Computed values

When Ca9Ge (space group P-31m) is calculated with r2SCAN, the largest atomic moment is 0.12 μB, the magnetisation is 0.06 T, the size of the spin polarisation at Fermi level is 42 % and the lead of parallel spins over the best other order is 35 meV per magnetic atom. When AlOsMnCr (space group F-43m) is calculated with r2SCAN, the largest atomic moment is 3.36 μB, the magnetisation is 0.01 T, the size of the spin polarisation at Fermi level is 83 % and the lead of parallel spins over the best other order is -423 meV per magnetic atom. We ran r2SCAN+U on CoBrCl (space group I212121) and found that its largest atomic moment is 2.57 μB, its magnetisation is 0.00 T and its lead of parallel spins over the best other order is -23 meV per magnetic atom. When OsLi3O4 (space group P2/c) is calculated with r2SCAN, the largest atomic moment is 1.24 μB and the magnetisation is 0.00 T. Measurements on MnKCl3 (α, Pnma) find an ordered moment of 4.6 μB (for Mn). We ran r2SCAN+U on MnKCl3 (space group Imma) and found that its largest atomic moment is 4.48 μB, its magnetisation is 0.00 T and its lead of parallel spins over the best other order is -27 meV per magnetic atom. When Th3Mn2N6 (space group I4/mmm) is calculated with r2SCAN, the largest atomic moment is 2.97 μB, the magnetisation is 0.00 T and the lead of parallel spins over the best other order is -205.4 meV per magnetic atom. We ran r2SCAN on FeMgAs (space group P-62m) and found that its largest atomic moment is 2.70 μB, its magnetisation is 0.00 T, its size of the spin polarisation at Fermi level is 0.0 % and its lead of parallel spins over the best other order is -29.8 meV per magnetic atom. As measured, PtCo (P4/mmm) has an ordered moment of 1.7 μB (for Co, on a powder) and a net moment of 1.2 μB/atom. We ran PBEsol on L10 PtCo (space group P4/mmm) and found that its largest atomic moment is 1.87 μB, its magnetisation is 1.00 T, its size of the spin polarisation at Fermi level is 61 % and its lead of parallel spins over the best other order is 29 meV per magnetic atom. When Ni3U3Sb4 (space group I-43d) is calculated with PBE, the largest atomic moment is 1.90 μB, the magnetisation is 0.34 T, the size of the spin polarisation at Fermi level is 100 % and the lead of parallel spins over the best other order is 23 meV per magnetic atom. When Fe8N7 (space group R-3m) is calculated with r2SCAN, the largest atomic moment is 3.18 μB, the magnetisation is 0.00 T, the size of the spin polarisation at Fermi level is 0.0 % and the lead of parallel spins over the best other order is -450.6 meV per magnetic atom. We ran r2SCAN on Cu2CoMnS4 (space group I-42m) and found that its largest atomic moment is 3.54 μB, its magnetisation is 0.00 T, its size of the spin polarisation at Fermi level is 100 % and its lead of parallel spins over the best other order is -244 meV per magnetic atom. When Cu2CsF7 (space group Cmmm) is calculated with r2SCAN, the largest atomic moment is 1.09 μB, the magnetisation is 0.00 T and the lead of parallel spins over the best other order is -305 meV per magnetic atom. We ran r2SCAN+U on LiFe(AsO4)F (space group P-1) and found that its largest atomic moment is 4.06 μB, its magnetisation is 0.00 T and its lead of parallel spins over the best other order is -36 meV per magnetic atom. We ran r2SCAN+U on Ni2MgCl6 (space group Fdd2) and found that its largest atomic moment is 1.69 μB, its magnetisation is 0.25 T and its lead of parallel spins over the best other order is 2 meV per magnetic atom. When CrNa2F4 (space group P21/c) is calculated with PBE, the largest atomic moment is 2.99 μB, the magnetisation is 0.00 T and the lead of parallel spins over the best other order is -15 meV per magnetic atom. When UBiO4 (space group R-3m) is calculated with r2SCAN+U, the largest atomic moment is 0.90 μB, the magnetisation is 0.14 T and the lead of parallel spins over the best other order is 1 meV per magnetic atom. When Ti4ZrHf (space group P3m1) is calculated with r2SCAN (remark: the magnetic order is undecided), the largest atomic moment is 0.81 μB, the magnetisation is 0.04 T and the size of the spin polarisation at Fermi level is 7 %. When Li2Fe5F12 (space group C2/m) is calculated with PBE, the largest atomic moment is 3.42 μB, the magnetisation is 0.62 T and the lead of parallel spins over the best other order is -29 meV per magnetic atom. We ran r2SCAN on MnCoCuO4 (space group Imma) and found that its largest atomic moment is 2.69 μB, its magnetisation is 0.52 T and its lead of parallel spins over the best other order is 3 meV per magnetic atom. We ran r2SCAN on Eu2BiAs (space group R-3m) and found that its largest atomic moment is 6.66 μB, its magnetisation is 0.00 T, its size of the spin polarisation at Fermi level is 0.0 % and its lead of parallel spins over the best other order is -21 meV per magnetic atom. We ran r2SCAN on MoYbO4Cl (space group C2/m) and found that its largest atomic moment is 0.91 μB, its magnetisation is 0.10 T and its lead of parallel spins over the best other order is 0.0 meV per magnetic atom. We ran r2SCAN on InNi3Na4O8 (space group C2/m) and found that its largest atomic moment is 1.25 μB and its size of the spin polarisation at Fermi level is 100 %. When Zn4Cu3Ru2Sc (space group P4/mmm) is calculated with r2SCAN, the largest atomic moment is 0.20 μB, the magnetisation is 0.03 T, the size of the spin polarisation at Fermi level is 14 % and the lead of parallel spins over the best other order is 2 meV per magnetic atom. We ran PBE+U on CoMg5O6 (space group C2/m) and found that its largest atomic moment is 2.57 μB, its magnetisation is 0.00 T and its lead of parallel spins over the best other order is -1 meV per magnetic atom.